Computed values

With HSE03, we obtain for FeCo14Ge [P4/mmm] a largest spin moment on one atom of 3.286 μB.
With PBEsol, we obtain for double perovskite LiLa2RuO6 (remark: not the ground state) a largest spin moment on one atom of 1.592 μB. In the lab, it shows an ordered moment of 2.2 μB (powder, for Ru, neutron diffraction).